At the r2SCAN+rVV10 level, rhombohedral BiAlSe3 [R3m] shows a formation energy of -0.63 eV per atom.
At the r2SCAN level, In3Ga3As2P4 [Pmm2] shows a cell volume per atom of 23.7 Å³ per atom.
According to PBEsol, CaCdSi [P4/nmm] (on the lattice of CaMgSi) has a phonon-induced electrical resistivity parallel to the basal plane at 300 K of 44.12 uOhm cm, a c-axis resistivity due to electron-phonon scattering at 300 K of 86.58 uOhm cm, an electron-phonon coupling parameter of 0.216 and an electron MFP at 300 K of 9.303 nm.
According to PBEsol, hexagonal CuSnBi [P6_3mc] (under an applied pressure of 2 GPa) (remark: without LO-TO splitting) has a highest phonon wavenumber at q = 0 (without LO–TO splitting) of 181 cm⁻¹.
At the r2SCAN+D3(BJ)-ATM level, Na3VS2Se2 [Cmm2] shows a cell volume per atom of 40.2 Å³ per atom.
At the PBEsol level, monoclinic MgCd2HgS4 [Pm] shows an effective mass of electrons of 0.14 m_0.
According to WC, hexagonal NbCd2 [P6/mmm] has a calculated band gap of 0.00 eV.
According to PBEsol, RhCu2 [I4/mmm] has a ρ0λ within the basal plane of 5.524 10⁻¹⁶ Ω m² and a (ρλ)_c of 12.58 10⁻¹⁶ Ω m².
At the r2SCAN+D4 level, orthorhombic Ag2Te [P2_12_12_1] (remark: doubtful: it includes the strain energy of another functional's geometry) shows a formation energy of -0.09 eV per atom. When Ag2Te (P21/c) is measured, the formation enthalpy is -36 kJ/mol (298.15 K).
According to PBEsol, monoclinic CsBiN [C2/m] has an electronic DOS in a window of about ±0.4 eV centered on the Fermi energy of 0.623 states/eV per atom.
According to HSE06, tetragonal MgIn2SnAs4 [I-42m] (under an applied pressure of 1 GPa) has a volume change of -1.715 %.
According to PET-OMAD-S (machine-learned potential), tetragonal Ca2AgAlTe4 [I-42m] has a cell volume per atom of 36.1 Å³ per atom.
At the HSE06 level, tetragonal Mg3Cd3S4Se2 [P4mm] shows a calculated lowest direct band-gap energy E_dir of 2.127 eV.
At the r2SCAN level, Ag2LiInBr2Cl4 [P1] shows a lowest zone-center optical phonon frequency (negative if imaginary) of 34.05 cm⁻¹, a mean clamped-ion dielectric constant of 3.564 and a directionally averaged long-wavelength refractive index of 1.888.
At the r2SCAN level, monoclinic Sc5GaN6 [P2/m] (remark: without LO-TO splitting) shows a highest phonon wavenumber at q = 0 (without LO–TO splitting) of 677 cm⁻¹.
According to HISS, monoclinic Mg8SeSTe6 [Pm] has a calculated lowest direct band-gap energy E_dir of 3.699 eV.
At the SCAN+rVV10 level, orthorhombic GePb5C2 [Pmm2] (remark: doubtful) shows an electronic DOS in a window of about ±0.2 eV centered on the Fermi energy of 0.310 states/eV per atom.
At the PBEsol level, monoclinic Na2ThAu2Te4 [C2/m] shows a formation energy of -0.74 eV per atom.
According to PBEsol, Ba2SrO3 [Cmcm] (at 3 GPa) has a cell volume per atom of 18.1 Å³ per atom.
According to MACE-MPA-0 (machine-learned potential), HfZrV10 [C2/m] (+0.8% biaxial strain in the (001) plane) has a cell volume per atom of 15.1 Å³ per atom.
At the r2SCAN level, monoclinic HgSn2ZnTe4 [C2/m] shows an electronic DOS in a window of about ±0.2 eV centered on the Fermi energy of 0.385 states/eV per atom.
At the PBEsol level, hexagonal MnIn [P6/mmm] (ε_[11-20] = +2%, uniaxial) shows a lowest zone-center optical phonon frequency (negative if imaginary) of 37.17 cm⁻¹.
According to r2SCAN+D3(BJ), Ti4Nb4SeS3 [I4mm] has a formation energy of -1.03 eV per atom.
At the r2SCAN level, rhombohedral Lu2C3N6 [R32] (biaxial ε∥ = +2.25%, (10-10) plane) shows a c-axis lattice parameter of 15.26 Å, a mass density of 4.633 g/cm³, an average distance from each atom to its closest neighbor of 1.418 Å, a distance from nitrogen to the closest atom in its first coordination shell of 1.225 Å, a maximum first-shell bond length around nitrogen of 1.226 Å and a lattice strain perpendicular to the (10-10) planes of -3.403 %. As measured, unstrained Lu2C3N6 (R32) has a = 6.273, c = 14.681 Å (293 K, diffraction).